monoclinic KIn5S8 in C2/m, V(In)⁰ (site 1 of 3), 28 atoms per supercell / HSE06 / calculated max. energy gap near EF: 1.749 eV / calculated E_LUMO − E_HOMO: 0.000 eV
MgTe in R3m, Bi substituting for Te (site 1 of 3), 1 in 21 / PBEsol / calculated max. energy gap near EF: 1.570 eV / calculated E_LUMO − E_HOMO: 0.000 eV; vs experimental value: undoped MgTe (F-43m): band gap 3.5 eV (quoted in the Experimental column of Table 1)